DFT results

With DFT-r2SCAN, we obtain for Ba<sub>5</sub>Nb<sub>2</sub>O<sub>10</sub> (space group C222<sub>1</sub>) a mass per unit volume of 5.86 g/cc and an energy of cohesion of 6.12 eV per atom.
With DFT-r2SCAN, we obtain for the (0001) surface of KAc2Te3 (space group P-3m1) an E<sub>vac</sub> − E<sub>F</sub> of 0.97 eV.
Calculations on RhAgZn<sub>2</sub> (space group P4/mmm) with DFT-r2SCAN yield an atomic volume of 14.2 A^3/atom.
With PBE barriers and bonds in kinetic Monte Carlo, we obtain for palladium deposited at 0.01 monolayers per second on the (100) face of palladium at 445 K a log10 of the island density in cm⁻² of 12.02 and an uncoated seed fraction at a nominal thickness of 1 ML of 5.33 %.
With DFT-r2SCAN, we obtain for LuBi<sub>3</sub>O<sub>6</sub> (space group R-3) an electron polaron level below the CBM of 1.94 eV and an electron self-trapping energy of 0.48 eV.
With VASP (r2SCAN), we obtain for Bi-doped Si (5×10¹⁶ cm⁻³) under a strain of −0.08% a BE of 53.1 meV, an rms radius r<sub>rms</sub> of 2.20 nm and a carrier freeze-out point of 137 K.
With DFT-r2SCAN, we obtain for ScPtIn (space group P-62m) an atomic volume of 19.4 A^3/atom.
When Rb2Sn2O3 (R-3m) is measured, the volume is 23.07 Å³/atom (diffraction). With DFT-r2SCAN, we obtain for Rb<sub>2</sub>Sn<sub>2</sub>O<sub>3</sub> (space group Imma) an atomic volume of 23.3 A^3/atom.
With HSE (33% exact exchange) defect energies in mass action, we obtain for CuI doped to 10^15.1 cm⁻³ with zinc and grown at 350 °C with the anion chemical potential a fraction 1 of the way from the anion-poor to the anion-rich limit a log10 of the p-type carrier density in 1/cm³ of 20.75.
With r2SCAN+D4, we obtain for Zr<sub>4</sub>Si<sub>3</sub>Te<sub>5</sub> (space group P-42m) an atomic volume of 24.0 A^3/atom.
Calculations on the (001) surface of K<sub>2</sub>HgCl<sub>2</sub>F<sub>2</sub> (space group I4/mmm) with r2SCAN+rVV10 yield a semilocal IP of 6.57 eV and a semilocal EA of 3.94 eV.
With PBE barriers and bonds in kinetic Monte Carlo, we obtain for gold deposited on the (100) surface of palladium at 290 K and 0.003 monolayers per second a log10 of the island density in cm⁻² of 12.58 and an uncoated seed fraction at a nominal thickness of 1 ML of 3.07 %.